Task: estimate the RPBE result for Na3BP2 (#14) (compare: mixture).
Answer: volume V from the Hammer–Hansen–Nørskov functional (RPBE) 24.45 Å³ per atom and RPBE formation energy -0.371 eV atom⁻¹
In experiments on it, the volume is 23.12 Å³/atom (diffraction).

Task: estimate the RPBE result for Li2RhGa (F-43m) (compare: elements).
Answer: volume V from the Hammer–Hansen–Nørskov functional (RPBE) 13.91 Å³ per atom and RPBE formation energy -0.458 eV atom⁻¹
Experimentally, it has a volume of 13.72 Å³/atom (diffraction).